Q: What does PET-OMAD-S (machine-learned potential) give for a S4SnTi(110) slab [#74] (5.0 Å thick)?
A: The surface energy σ is 0.4 J/m2.

Task: estimate the WC result for HTi [#225].
Answer: N(E) within ~0.4 eV of EF 0.876 states/eV per atom

Task: estimate the PET-MAD-S 1.6 (machine-learned potential) result for C4Hf2NbTi [#12].
Answer: E_f -1.0 eV/atom

Q: What does PBE+D3(BJ) give for an AgCuO4(110) slab [#74] (8.1 Å thick)?
A: The N(E) within ~0.2 eV of EF is 0.892 states/eV per atom.

Task: estimate the DFT (PBE) result for a neutral V_S center in a sheet of SSeW (36-atom supercell, referenced to the pure elements) (remark: doubtful: it includes the strain energy of another functional's geometry).
Answer: ΔEf 2.9 eV

Q: What does DFT (PBE) give for a MoSi2-type PdTi2(110) slab [#139] (11.0 Å thick)?
A: The surface energy σ is 1.9 J/m2.

Task: estimate the DFT (PBEsol) result for Si2TiV [#65].
Answer: N(E) within ~0.2 eV of EF 0.631 states/eV per atom, Hill shear modulus 67.46 GPa and Young's modulus E in the Hill approximation 177.5 GPa

Task: estimate the DFT (r2SCAN) result for a MnP-type AsMo(100) slab (9.1 Å thick).
Answer: work function φ 4.8 eV

Task: estimate the DFT (PBEsol) result for a CHfNTi(11-20) slab [#160] (4.7 Å thick).
Answer: surface energy σ 3.5 J/m2

Task: estimate the PET-MAD-S 1.6 (machine-learned potential) result for B1 ClCs.
Answer: volume per atom 43 Å^3/atom
In the lab, ClCs (Fm-3m) shows a volume of 43.24 Å³/atom (diffraction).

Q: What does DFT (PBEsol) give for an Ir3Rh(010) slab [#12] (4.1 Å thick)?
A: The computed Eg is 0.0 eV.

Q: What does r2SCAN+rVV10 give for a Cr_Mo center in MoS3SeW [#156] (sublattice concentration 1/4) (remark: doubtful)?
A: The ΔE_sub is 1.2 eV.